Relaxed structures from a DFT study of Au on Pb's site in Pb2ZrTiO6 (R3m)

They can include metastable forms and reference structures, such as a clean host or a free molecule. Learned potentials proposed many of the starting structures, and made any amorphous part.

A periodic cell (AuO36Pb11Ti6Zr6, atomic moments summing to 0.9 μB), relaxed in r2SCAN:
60
Lattice="5.7339 -6.621 -4.7477 -2.867 8.2762 -4.7477 5.7339 6.621 4.7477" pbc="T T T"
O 4.094 2.639 -7.529
Ti 2.832 1.711 -6.201
O 5.691 -1.658 -5.296
O 4.281 0.878 -5.301
O 4.3 5.722 -5.344
O 7.108 5.739 -5.33
O 1.393 5.843 -5.304
O 2.754 3.29 -5.217
Pb 5.742 3.318 -4.825
Pb 0.044 3.372 -4.794
Au -1.828 7.663 -4.318
Zr 5.713 0.035 -3.91
Zr 8.561 4.919 -3.903
Zr 2.914 5.007 -3.898
O 7.178 -0.929 -2.865
O 4.166 -0.826 -2.876
O 5.818 1.753 -2.872
O 4.332 4.015 -2.856
O 1.316 4.21 -2.868
O 2.85 6.733 -2.86
O 1.424 9.021 -2.861
O 4.145 9.12 -2.891
O 7.052 4.117 -2.842
O 8.455 6.716 -2.842
O 7.046 9.002 -2.63
Pb 5.879 -3.252 -2.522
Pb 2.804 1.767 -2.477
Pb 5.849 6.766 -2.465
Pb 8.496 1.684 -2.44
Pb 0.28 6.49 -2.42
Ti 2.956 -1.704 -1.669
Ti 8.633 -1.619 -1.493
Ti -0.034 3.269 -1.486
Ti 5.713 3.352 -1.498
Ti 2.912 8.316 -1.523
O 2.73 0.05 -0.664
O 4.326 2.414 -0.551
O 7.159 2.514 -0.563
O 1.487 2.626 -0.584
O 4.335 7.52 -0.573
O 4.273 12.335 -0.633
O 8.458 -0.008 -0.541
O 10.029 2.48 -0.54
O 5.676 4.953 -0.53
O 7.212 7.334 -0.502
O 1.481 7.387 -0.546
O 2.767 9.909 -0.534
Pb 8.548 5.032 -0.156
Pb 5.768 0.128 -0.053
Pb 2.822 5.003 -0.064
Zr 8.689 1.625 0.865
Zr 2.863 1.695 0.852
Zr 5.705 6.649 0.901
O 2.836 3.427 1.848
O 7.173 5.637 1.842
O 8.616 3.413 1.861
O 4.168 5.765 1.899
O 5.833 8.42 1.876
O 4.323 10.694 1.894
Pb 5.736 3.433 2.235

A periodic cell (AuO36Pb11Ti6Zr6, charge +3), relaxed in HSE06 with forces of up to 0.15 eV/Å left:
60
Lattice="5.7339 -6.621 -4.7477 -2.867 8.2762 -4.7477 5.7339 6.621 4.7477" pbc="T T T"
O 4.087 2.492 -7.767
Ti 2.76 1.715 -6.313
O 4.634 0.764 -5.693
O 1.442 5.758 -5.456
O 5.778 -1.67 -5.293
O 7.104 5.74 -5.325
O 4.281 5.809 -5.269
O 2.964 3.174 -5.196
Pb 5.659 3.269 -4.852
Au -1.575 7.513 -4.187
Zr 2.923 4.962 -3.989
Zr 5.721 0.025 -3.852
Zr 8.492 4.865 -3.877
O 4.127 -0.845 -2.933
O 0.166 1.849 -2.899
O 5.69 1.77 -2.917
O 1.088 4.503 -2.932
O 2.567 6.709 -2.876
O 8.562 6.73 -2.95
O 4.167 8.962 -2.92
O 7.145 -0.913 -2.826
O 4.274 4.113 -2.792
O 7.008 4.099 -2.831
O 1.387 9.01 -2.752
Pb 5.999 -3.138 -2.619
O 7.074 9.003 -2.58
Pb 5.76 6.703 -2.455
Pb 2.741 1.667 -2.419
Pb 8.468 1.715 -2.414
Pb 0.502 6.451 -2.122
Ti 3.027 -1.777 -1.728
Ti -0.062 3.217 -1.459
Ti 5.673 3.346 -1.484
Ti 2.956 8.388 -1.528
Ti 8.685 -1.603 -1.438
O 2.756 -0.032 -0.566
O 7.135 2.455 -0.587
O 1.499 2.618 -0.646
O 4.391 7.482 -0.627
O 8.514 -0.001 -0.527
O 4.327 2.413 -0.514
O 10.058 2.474 -0.48
O 5.726 4.924 -0.504
O 7.36 7.275 -0.532
O 1.59 7.353 -0.467
O 2.9 9.912 -0.546
O 4.293 12.461 -0.503
Pb 8.442 4.987 -0.206
Pb 5.803 0.101 -0.086
Pb 2.889 5.018 -0.027
Pb 5.633 10.061 -0.007
Zr 8.703 1.598 0.871
Zr 2.94 1.719 0.883
Zr 5.715 6.683 0.896
O 7.154 5.664 1.848
O 2.751 3.408 1.905
O 8.465 3.367 1.894
O 4.204 5.739 1.897
O 4.221 10.608 1.925
Pb 5.789 3.593 2.204

A periodic cell (AuO36Pb11Ti6Zr6, charge +1), relaxed in HSE06 with forces of up to 0.24 eV/Å left:
60
Lattice="5.7339 -6.621 -4.7477 -2.867 8.2762 -4.7477 5.7339 6.621 4.7477" pbc="T T T"
O 4.121 2.486 -7.721
Ti 2.816 1.694 -6.203
O 5.793 -1.654 -5.315
O 4.341 0.893 -5.34
O 2.948 3.301 -5.319
O 7.077 5.717 -5.297
O 1.357 5.814 -5.291
O 4.272 5.821 -5.338
Pb 5.647 3.238 -4.809
Pb -0.013 3.364 -4.741
Au -1.718 7.594 -4.254
Zr 5.669 0.019 -3.912
Zr 8.524 4.861 -3.895
Zr 2.928 4.992 -3.914
O 4.185 -0.892 -2.863
O 7.193 -0.903 -2.903
O 5.84 1.725 -2.878
O 4.39 4.027 -2.894
O 1.396 4.111 -2.911
O 8.545 6.73 -2.921
O 4.218 9.005 -2.92
O 7.119 4.057 -2.802
O 2.871 6.686 -2.841
O 1.48 9.029 -2.849
O 7.082 8.995 -2.638
Pb 5.99 -3.235 -2.54
Pb 2.642 1.79 -2.471
Pb 5.735 6.814 -2.456
Pb 8.372 1.651 -2.426
Pb 0.362 6.453 -2.381
Ti 3.014 -1.745 -1.69
Ti 8.67 -1.634 -1.455
Ti -0.06 3.266 -1.453
Ti 5.693 3.344 -1.494
Ti 2.905 8.334 -1.518
O 2.661 0.013 -0.624
O 4.323 2.447 -0.552
O 7.141 2.48 -0.551
O 1.477 2.617 -0.585
O 4.367 7.501 -0.58
O 2.924 9.93 -0.568
O 4.196 12.528 -0.575
O 8.498 -0.007 -0.549
O 10.047 2.539 -0.486
O 5.75 4.931 -0.547
O 7.266 7.349 -0.507
O 1.531 7.425 -0.534
Pb 8.38 5.018 -0.172
Pb 5.869 0.082 -0.048
Pb 2.745 5.015 -0.049
Zr 2.954 1.714 0.832
Zr 8.726 1.622 0.88
Zr 5.662 6.644 0.905
O 7.176 5.639 1.782
O 2.742 3.369 1.901
O 8.495 3.359 1.949
O 4.201 5.678 1.895
O 5.827 8.388 1.896
O 4.378 10.717 1.865
Pb 5.794 3.508 2.232

A periodic cell (AuO36Pb11Ti6Zr6, net moment 1 μB), relaxed in HSE06 with forces of up to 0.15 eV/Å left:
60
Lattice="5.7339 -6.621 -4.7477 -2.867 8.2762 -4.7477 5.7339 6.621 4.7477" pbc="T T T"
O 4.335 2.324 -7.595
O 3.016 -0.039 -7.412
Ti 2.804 1.612 -6.182
O 5.66 -1.709 -5.334
O 4.354 0.893 -5.283
O 2.846 3.265 -5.282
O 4.331 5.761 -5.309
O 7.144 5.777 -5.294
O 1.474 5.853 -5.298
Pb 5.716 3.36 -4.774
Pb 2.906 8.179 -4.782
Au 5.763 -5.377 -4.296
Zr 5.698 0.033 -3.907
Zr 2.84 4.904 -3.886
Zr 8.562 5.063 -3.882
O 7.168 -0.983 -2.907
O 4.246 -0.927 -2.885
O 4.403 4.083 -2.882
O 7.093 4.105 -2.906
O 3.026 6.692 -2.879
O 1.509 8.967 -2.852
O 4.184 9.13 -2.883
O 5.824 1.732 -2.845
O 1.354 4.095 -2.833
O 7.17 8.892 -2.809
Pb 2.662 1.546 -2.492
Pb 8.521 1.636 -2.465
Pb 5.623 6.496 -2.452
Pb -0.243 6.778 -2.541
Pb 5.738 -2.995 -2.398
Pb 2.978 11.467 -2.419
Ti -0.036 3.448 -1.673
Ti 8.663 -1.658 -1.477
Ti 2.831 -1.647 -1.472
Ti 5.726 3.266 -1.498
Ti 2.84 8.222 -1.485
O 10.045 2.38 -0.653
O 2.919 -0.022 -0.598
O 8.438 -0.021 -0.605
O 1.483 2.472 -0.629
O 7.21 2.543 -0.578
O 5.728 4.964 -0.577
O 4.37 7.501 -0.572
O 2.892 9.901 -0.594
O 4.37 12.328 -0.555
O 4.38 2.47 -0.525
O 1.524 7.385 -0.52
O 7.245 7.401 -0.471
Pb 5.616 9.802 -0.136
Pb 2.801 4.924 -0.001
Pb 8.555 4.911 -0.037
Zr 2.967 1.647 0.849
Zr 8.583 1.595 0.852
Zr 5.696 6.558 0.901
O 5.845 8.347 1.812
O 4.368 10.621 1.827
O 2.9 3.371 1.86
O 8.612 3.355 1.855
O 7.263 5.72 1.887
O 4.135 5.776 1.875

A periodic cell (AuO36Pb11Ti6Zr6, charge -1), relaxed in HSE06 with forces of up to 0.12 eV/Å left:
60
Lattice="5.7339 -6.621 -4.7477 -2.867 8.2762 -4.7477 5.7339 6.621 4.7477" pbc="T T T"
O 4.209 2.821 -7.222
Ti 2.919 1.793 -6.199
O 4.315 5.671 -5.357
O 7.125 5.727 -5.351
O 5.662 -1.682 -5.304
O 4.26 0.833 -5.303
O 1.393 5.827 -5.326
O 2.687 3.211 -5.068
Pb 0.113 3.339 -4.819
Pb 5.818 3.374 -4.836
Au -1.923 7.728 -4.411
Zr 8.645 4.949 -3.952
Zr 5.678 0.034 -3.895
Zr 2.949 4.99 -3.874
O 7.145 -0.946 -2.877
O 4.143 -0.829 -2.876
O 5.833 1.75 -2.888
O 0.169 1.768 -2.865
O 7.119 4.129 -2.877
O 8.468 6.741 -2.925
O 2.858 6.753 -2.897
O 1.42 9.013 -2.9
O 4.152 9.188 -2.881
O 4.368 4.054 -2.833
O 1.315 4.265 -2.847
O 7.114 9.05 -2.634
Pb 5.962 -3.171 -2.527
Pb 2.733 1.676 -2.451
Pb 8.441 1.802 -2.463
Pb 6 6.715 -2.457
Pb 0.254 6.482 -2.433
Ti 2.92 -1.78 -1.624
Ti 8.7 -1.61 -1.496
Ti -0.037 3.276 -1.481
Ti 5.665 3.329 -1.483
Ti 2.917 8.265 -1.492
O 2.677 0.024 -0.674
O 4.392 12.012 -0.743
O 4.327 2.414 -0.553
O 7.158 2.486 -0.588
O 10.04 2.45 -0.587
O 1.465 2.611 -0.565
O 1.462 7.348 -0.586
O 4.303 7.507 -0.554
O 8.479 -0.064 -0.494
O 5.681 4.919 -0.529
O 7.194 7.306 -0.532
O 2.699 9.843 -0.528
Pb 8.54 5.053 -0.109
Pb 5.792 0.124 -0.01
Pb 2.821 4.975 -0.021
Zr 8.746 1.607 0.844
Zr 2.807 1.655 0.895
Zr 5.706 6.632 0.902
O 2.858 3.445 1.799
O 8.647 3.42 1.773
O 7.153 5.611 1.84
O 4.137 5.807 1.899
O 4.328 10.651 1.873
Pb 5.875 3.258 2.183

A periodic cell (AuO36Pb11Ti6Zr6, charge -2, net moment 1 μB), relaxed in HSE06 with forces of up to 0.11 eV/Å left:
60
Lattice="5.7339 -6.621 -4.7477 -2.867 8.2762 -4.7477 5.7339 6.621 4.7477" pbc="T T T"
O 4.24 2.446 -7.332
Ti 2.905 1.696 -6.235
O 5.652 -1.618 -5.388
O 4.321 5.677 -5.354
O 1.479 5.754 -5.365
O 7.061 5.643 -5.335
O 4.127 0.783 -5.093
O 2.705 3.195 -5.103
Pb 2.992 -1.507 -4.87
Pb 0.12 3.349 -4.864
Pb 5.868 3.468 -4.892
Zr 8.636 5.165 -3.958
Zr 5.818 0.029 -3.936
Zr 2.927 4.994 -3.936
O 1.473 9.141 -2.959
O 4.337 -0.996 -2.912
O 7.206 -1.026 -2.881
O 7.091 4.039 -2.919
O 1.243 4.256 -2.899
O 2.732 6.73 -2.888
O 4.196 9.061 -2.872
O 5.656 1.681 -2.816
O 4.314 4.028 -2.847
O 7.1 9.006 -2.653
Pb 3.201 1.757 -2.645
O 8.481 6.619 -2.637
Pb 5.655 -3.073 -2.51
Pb 8.675 2.041 -2.542
Pb 0.246 6.526 -2.505
Pb 5.931 6.765 -2.37
Ti 2.821 -1.692 -1.555
Ti 8.591 -1.558 -1.514
Ti 0.028 3.306 -1.53
Ti 5.785 3.354 -1.473
Ti 2.958 8.282 -1.508
O 3.059 -0.056 -0.584
O 4.342 2.496 -0.57
O 7.164 2.496 -0.57
O 1.441 2.65 -0.56
O 10.007 2.563 -0.582
O 1.392 7.462 -0.611
O 2.755 9.902 -0.594
O 8.51 -0.09 -0.511
O 5.689 4.945 -0.518
O 7.071 7.391 -0.476
O 4.25 7.477 -0.523
O 4.444 12.345 -0.49
Pb 5.613 0.11 -0.077
Pb 2.992 4.801 -0.042
Zr 2.629 1.496 0.779
Zr 8.678 1.644 0.865
Zr 5.781 6.625 0.998
O 2.965 3.289 1.758
O 4.216 10.648 1.849
O 8.671 3.351 1.899
O 4.186 5.683 1.876
O 7.336 5.726 1.882
O 5.72 8.439 1.867
Pb 5.391 3.082 2.133
Au 5.761 6.625 4.391

A periodic cell (AuO36Pb11Ti6Zr6, charge -3), relaxed in HSE06 with forces of up to 0.15 eV/Å left:
60
Lattice="5.7339 -6.621 -4.7477 -2.867 8.2762 -4.7477 5.7339 6.621 4.7477" pbc="T T T"
O 4.235 2.441 -7.248
Ti 2.885 1.689 -6.184
O 5.655 -1.583 -5.403
O 7.03 5.604 -5.363
O 1.526 5.741 -5.384
O 4.325 5.651 -5.365
O 4.112 0.788 -5.021
O 2.7 3.175 -5.036
Pb 2.979 -1.526 -4.891
Pb 0.077 3.377 -4.887
Pb 5.891 3.489 -4.913
Zr 8.643 5.322 -4.016
Zr 5.822 0.036 -3.938
Zr 2.927 4.994 -3.939
O 1.429 9.128 -2.989
O 4.378 -1.033 -2.914
O 7.199 -1.046 -2.883
O 7.097 4.078 -2.929
O 1.233 4.296 -2.901
O 2.738 6.735 -2.887
O 4.195 9.079 -2.873
O 5.674 1.679 -2.798
O 4.317 4.037 -2.835
Pb 3.23 1.787 -2.674
Pb 8.661 2.167 -2.608
O 7.076 9.001 -2.573
Pb 5.671 -3.082 -2.531
Pb 0.27 6.54 -2.502
O 8.474 6.606 -2.531
Pb 5.915 6.741 -2.269
Ti 2.857 -1.715 -1.579
Ti 8.568 -1.552 -1.52
Ti 0.016 3.336 -1.543
Ti 5.806 3.369 -1.464
Ti 2.974 8.289 -1.51
O 3.141 -0.084 -0.606
O 4.36 2.512 -0.574
O 7.176 2.52 -0.564
O 9.991 2.624 -0.601
O 1.438 2.686 -0.583
O 1.394 7.466 -0.612
O 2.744 9.899 -0.605
O 8.462 -0.106 -0.508
O 5.695 4.954 -0.497
O 4.247 7.491 -0.506
O 4.538 12.264 -0.503
O 7.051 7.373 -0.4
Pb 5.589 0.124 -0.093
Pb 2.997 4.756 -0.052
Zr 2.514 1.417 0.738
Zr 8.728 1.606 0.847
Zr 5.793 6.63 1.128
O 2.917 3.227 1.713
O 7.401 5.684 1.849
O 4.19 10.712 1.804
O 8.723 3.314 1.887
O 4.157 5.632 1.854
O 5.695 8.493 1.861
Pb 5.316 3.016 2.056
Au 5.797 6.575 4.361

A periodic cell (AuO36Pb11Ti6Zr6, charge +3), relaxed in HSE06:
60
Lattice="5.7339 -6.621 -4.7477 -2.867 8.2762 -4.7477 5.7339 6.621 4.7477" pbc="T T T"
O 3.128 0.324 -7.931
O 1.916 2.57 -7.819
O 4.883 2.737 -6.745
Ti 2.828 1.621 -6.08
O 4.251 5.526 -5.402
O 4.148 0.5 -5.347
O 6.893 5.225 -5.28
O 1.265 5.785 -5.154
O 5.828 -1.799 -5.06
O 2.889 3.083 -4.972
Pb 5.39 3.617 -4.895
Au -2.279 8.609 -4.273
Zr 8.54 5.007 -3.985
Zr 5.614 -0.006 -3.922
Zr 2.686 4.971 -3.924
O 5.825 2.003 -3.398
O 4.57 4.247 -2.954
O 3.065 6.721 -2.917
O 1.807 9.16 -2.887
Pb 5.905 -3.191 -2.773
O -1.221 4.334 -2.826
O 7.18 -0.746 -2.701
Pb 8.335 1.876 -2.739
O 4.237 -0.692 -2.593
O 7.371 4.117 -2.577
Pb -0.12 6.625 -2.593
Pb 5.482 6.703 -2.609
O 4.583 9.076 -2.635
Pb 2.59 1.65 -2.455
O 1.595 4.07 -2.468
Ti 2.847 -1.785 -1.637
Ti 8.546 -1.56 -1.628
Ti -0.188 3.33 -1.614
Ti 5.706 3.379 -1.505
Ti 2.824 8.239 -1.511
O 4.24 2.4 -0.685
O 9.855 2.61 -0.714
O 1.505 7.311 -0.652
O 4.235 12.199 -0.728
O 7.027 2.241 -0.591
O 7.171 7.391 -0.616
O 4.308 7.309 -0.531
O 5.741 4.792 -0.413
Pb 2.651 5.043 -0.373
Pb 5.43 9.898 -0.395
O 8.479 -0.237 -0.339
O 1.143 2.117 -0.26
O 3.017 9.724 -0.297
O 2.432 -0.102 -0.213
Pb 5.862 0.028 -0.211
Pb 8.434 4.973 -0.233
Zr 8.701 1.6 0.73
Zr 3.076 1.729 0.946
Zr 5.621 6.648 0.945
O 2.736 3.537 1.668
O 8.678 3.418 1.848
O 7.237 5.734 1.87
O 5.751 8.436 1.867
Pb 5.77 3.492 2.131
O 4.314 5.658 2.154

A periodic cell (AuO36Pb11Ti6Zr6, charge +3), relaxed in DD-RSH-CAM with forces of up to 0.14 eV/Å left:
60
Lattice="5.7339 -6.621 -4.7477 -2.867 8.2762 -4.7477 5.7339 6.621 4.7477" pbc="T T T"
O 4.127 2.471 -7.758
Ti 2.777 1.712 -6.332
O 4.64 0.732 -5.694
O 1.437 5.758 -5.46
O 5.787 -1.682 -5.296
O 4.279 5.812 -5.286
O 7.105 5.751 -5.327
O 2.982 3.179 -5.231
Pb 5.646 3.26 -4.818
Au -1.56 7.508 -4.188
Zr 2.916 4.965 -3.995
Zr 8.484 4.863 -3.876
Zr 5.712 0.018 -3.839
O 8.58 6.725 -2.957
O 4.133 -0.858 -2.928
O 0.136 1.842 -2.889
O 5.688 1.762 -2.921
O 1.107 4.486 -2.928
O 2.55 6.703 -2.878
O 4.183 8.952 -2.909
O 7.155 -0.914 -2.844
O 4.29 4.11 -2.832
O 7.016 4.086 -2.833
O 1.433 9.042 -2.784
Pb 6.001 -3.138 -2.591
O 7.105 9.005 -2.609
Pb 2.725 1.679 -2.39
Pb 8.45 1.709 -2.381
Pb 5.762 6.722 -2.418
Pb 0.513 6.406 -2.104
Ti 3.027 -1.777 -1.724
Ti -0.075 3.213 -1.454
Ti 5.666 3.349 -1.492
Ti 2.948 8.392 -1.524
Ti 8.677 -1.6 -1.431
O 2.758 -0.038 -0.572
O 7.108 2.456 -0.592
O 1.473 2.598 -0.645
O 7.351 7.296 -0.556
O 4.377 7.483 -0.622
O 8.508 0.003 -0.535
O 4.302 2.438 -0.536
O 10.031 2.481 -0.5
O 5.725 4.928 -0.524
O 1.576 7.359 -0.492
O 2.907 9.911 -0.544
O 4.295 12.471 -0.52
Pb 8.412 4.993 -0.181
Pb 5.802 0.121 -0.052
Pb 2.888 5.017 0.004
Pb 5.624 10.063 0.02
Zr 8.71 1.6 0.887
Zr 2.952 1.725 0.887
Zr 5.707 6.685 0.895
O 7.155 5.669 1.83
O 2.756 3.414 1.899
O 8.474 3.375 1.887
O 4.209 5.732 1.9
O 4.242 10.634 1.907
Pb 5.783 3.599 2.23

A periodic cell (AuO36Pb11Ti6Zr6, charge +1), relaxed in DD-RSH-CAM with forces of up to 0.19 eV/Å left:
60
Lattice="5.7339 -6.621 -4.7477 -2.867 8.2762 -4.7477 5.7339 6.621 4.7477" pbc="T T T"
O 4.146 2.461 -7.72
Ti 2.825 1.692 -6.21
O 5.797 -1.659 -5.327
O 4.327 0.882 -5.333
O 2.956 3.294 -5.326
O 7.091 5.731 -5.314
O 1.367 5.804 -5.315
O 4.28 5.813 -5.349
Pb 5.637 3.227 -4.79
Pb -0.013 3.369 -4.713
Au -1.683 7.573 -4.249
Zr 5.65 0.013 -3.904
Zr 8.519 4.858 -3.889
Zr 2.937 4.992 -3.916
O 4.174 -0.895 -2.862
O 7.188 -0.897 -2.911
O 5.822 1.727 -2.891
O 4.39 4.03 -2.895
O 1.397 4.119 -2.92
O 2.864 6.691 -2.856
O 8.565 6.728 -2.928
O 4.232 8.999 -2.911
O 1.505 9.051 -2.864
O 7.106 4.051 -2.816
O 7.109 9 -2.653
Pb 5.994 -3.243 -2.513
Pb 2.635 1.794 -2.451
Pb 8.362 1.648 -2.403
Pb 0.36 6.453 -2.363
Pb 5.744 6.824 -2.439
Ti 3.014 -1.746 -1.685
Ti 8.669 -1.63 -1.452
Ti -0.072 3.262 -1.45
Ti 5.689 3.347 -1.493
Ti 2.903 8.339 -1.517
O 2.669 0.006 -0.616
O 8.498 -0.007 -0.553
O 4.309 2.462 -0.559
O 7.127 2.47 -0.568
O 1.463 2.605 -0.598
O 5.758 4.93 -0.551
O 1.522 7.423 -0.557
O 4.354 7.494 -0.588
O 2.916 9.928 -0.568
O 4.202 12.526 -0.577
O 10.036 2.533 -0.5
O 7.253 7.359 -0.528
Pb 8.367 5.025 -0.156
Pb 5.875 0.087 -0.02
Pb 2.745 5.015 -0.016
Zr 2.961 1.716 0.837
Zr 8.738 1.624 0.893
Zr 5.653 6.649 0.906
O 7.171 5.653 1.778
O 2.746 3.379 1.887
O 8.498 3.376 1.935
O 4.198 5.684 1.9
O 5.825 8.393 1.891
O 4.376 10.709 1.859
Pb 5.787 3.513 2.258

A periodic cell (AuO36Pb11Ti6Zr6, net moment 1 μB), relaxed in DD-RSH-CAM with forces of up to 0.14 eV/Å left:
60
Lattice="5.7339 -6.621 -4.7477 -2.867 8.2762 -4.7477 5.7339 6.621 4.7477" pbc="T T T"
O 4.357 2.327 -7.595
Ti 2.789 1.62 -6.184
O 5.699 -1.72 -5.335
O 4.327 0.845 -5.297
O 2.874 3.251 -5.276
O 7.143 5.748 -5.305
O 1.467 5.823 -5.32
O 4.316 5.788 -5.33
Pb 2.921 8.173 -4.75
Pb 5.708 3.365 -4.749
Au 5.771 -5.36 -4.301
Zr 5.698 0.048 -3.913
Zr 2.828 4.899 -3.882
Zr 8.568 5.068 -3.872
O 4.26 -0.953 -2.895
O 7.175 -0.957 -2.912
O 5.775 1.748 -2.863
O 4.417 4.118 -2.881
O 7.108 4.078 -2.914
O 2.981 6.685 -2.886
O 1.542 9 -2.862
O 4.213 9.078 -2.898
O 1.355 4.049 -2.839
O 7.206 8.935 -2.811
O 8.728 6.609 -2.694
Pb 2.655 1.541 -2.469
Pb -0.29 6.802 -2.537
Pb 5.76 -2.977 -2.386
Pb 8.528 1.653 -2.429
Pb 5.611 6.494 -2.422
Pb 2.992 11.469 -2.389
Ti -0.033 3.449 -1.656
Ti 8.678 -1.656 -1.475
Ti 2.84 -1.647 -1.468
Ti 5.718 3.261 -1.499
Ti 2.83 8.214 -1.49
O 2.934 -0.032 -0.595
O 8.491 -0.027 -0.611
O 1.471 2.431 -0.634
O 10.038 2.405 -0.643
O 7.189 2.494 -0.597
O 5.755 4.949 -0.584
O 4.345 7.452 -0.584
O 2.944 9.889 -0.611
O 4.361 12.351 -0.569
O 4.365 2.482 -0.543
O 1.499 7.425 -0.533
O 7.211 7.426 -0.497
Pb 5.606 9.802 -0.101
Pb 2.798 4.939 0.027
Pb 8.558 4.919 0.002
Zr 8.588 1.595 0.856
Zr 2.985 1.657 0.852
Zr 5.696 6.555 0.899
O 2.872 3.377 1.844
O 8.557 3.355 1.839
O 5.795 8.337 1.799
O 4.392 10.65 1.843
O 4.156 5.738 1.88
O 7.282 5.752 1.893

A periodic cell (AuO36Pb11Ti6Zr6, charge -1), relaxed in DD-RSH-CAM with forces of up to 0.12 eV/Å left:
60
Lattice="5.7339 -6.621 -4.7477 -2.867 8.2762 -4.7477 5.7339 6.621 4.7477" pbc="T T T"
O 4.204 2.488 -7.474
Ti 2.96 1.699 -6.251
O 5.762 -1.67 -5.347
O 4.245 0.82 -5.253
O 1.381 5.805 -5.305
O 4.294 5.767 -5.338
O 7.113 5.777 -5.281
O 2.8 3.282 -5.246
Pb 0.162 3.314 -4.758
Pb 5.893 3.33 -4.752
Zr 5.699 0.005 -3.891
Zr 2.977 4.954 -3.87
Zr 8.679 5.031 -3.881
O 7.181 -0.953 -2.895
O 4.196 -0.899 -2.874
O 5.827 1.726 -2.886
O 7.168 4.035 -2.906
O 4.426 4.059 -2.852
O 1.357 4.176 -2.892
O 2.812 6.721 -2.882
O 1.48 9.033 -2.907
O 4.183 9.113 -2.9
O 8.517 6.664 -2.771
O 7.137 8.992 -2.751
Pb 6.044 6.774 -2.461
Pb 3.032 11.468 -2.455
Pb 5.973 -3.221 -2.439
Pb 2.735 1.572 -2.414
Pb 8.426 1.83 -2.44
Pb 0.245 6.508 -2.447
Ti 2.92 -1.701 -1.523
Ti 8.693 -1.604 -1.474
Ti -0.033 3.279 -1.493
Ti 5.669 3.328 -1.468
Ti 2.918 8.252 -1.489
O 2.795 -0.019 -0.597
O 1.436 2.524 -0.586
O 4.316 2.469 -0.558
O 7.153 2.471 -0.596
O 10.038 2.502 -0.562
O 1.44 7.436 -0.592
O 2.806 9.913 -0.603
O 4.313 12.349 -0.61
O 8.526 -0.034 -0.538
O 5.757 4.919 -0.525
O 7.154 7.407 -0.531
O 4.276 7.484 -0.547
Au 0.193 -0.104 -0.158
Pb 5.799 0.069 0.011
Pb 2.816 4.889 0.037
Pb 8.51 5.056 -0.023
Zr 2.822 1.572 0.878
Zr 8.711 1.645 0.859
Zr 5.682 6.625 0.877
O 2.774 3.37 1.838
O 7.224 5.775 1.849
O 8.51 3.405 1.858
O 4.176 5.719 1.903
O 5.84 8.382 1.881
O 4.392 10.674 1.863

A periodic cell (AuO36Pb11Ti6Zr6, charge -2, net moment 1 μB), relaxed in DD-RSH-CAM:
60
Lattice="5.7339 -6.621 -4.7477 -2.867 8.2762 -4.7477 5.7339 6.621 4.7477" pbc="T T T"
O 4.224 2.429 -7.35
Ti 2.909 1.694 -6.235
O 5.677 -1.626 -5.392
O 4.308 5.696 -5.36
O 1.473 5.759 -5.371
O 7.052 5.637 -5.343
O 4.141 0.774 -5.126
O 2.723 3.207 -5.133
Pb 5.871 3.476 -4.855
Pb 2.994 -1.501 -4.837
Pb 0.127 3.341 -4.835
Zr 5.825 0.031 -3.935
Zr 2.928 4.991 -3.935
Zr 8.635 5.174 -3.948
O 1.468 9.139 -2.979
O 4.339 -0.988 -2.92
O 7.215 -1.021 -2.88
O 4.328 4.037 -2.864
O 7.096 4.04 -2.924
O 1.252 4.236 -2.904
O 2.727 6.73 -2.894
O 4.185 9.059 -2.883
O 5.66 1.687 -2.84
Pb 3.233 1.77 -2.603
O 8.465 6.625 -2.646
O 7.086 9.005 -2.649
Pb 5.651 -3.063 -2.491
Pb 8.678 2.058 -2.515
Pb 0.257 6.506 -2.483
Pb 5.938 6.781 -2.353
Ti 2.813 -1.693 -1.542
Ti 8.584 -1.546 -1.505
Ti 0.036 3.299 -1.521
Ti 5.794 3.364 -1.476
Ti 2.957 8.269 -1.508
O 3.047 -0.057 -0.591
O 4.348 2.497 -0.606
O 7.167 2.501 -0.586
O 1.436 2.628 -0.565
O 10.004 2.569 -0.591
O 1.397 7.451 -0.621
O 2.745 9.896 -0.622
O 8.521 -0.084 -0.517
O 5.697 4.944 -0.523
O 7.072 7.395 -0.467
O 4.255 7.485 -0.534
O 4.432 12.354 -0.497
Pb 5.618 0.109 -0.049
Pb 2.989 4.796 -0.015
Zr 2.612 1.483 0.789
Zr 8.673 1.646 0.882
Zr 5.786 6.623 1.01
O 2.964 3.276 1.742
O 4.221 10.656 1.836
O 8.674 3.359 1.894
O 4.181 5.673 1.871
O 7.341 5.722 1.88
O 5.709 8.437 1.87
Pb 5.373 3.067 2.164
Au 5.726 6.621 4.371
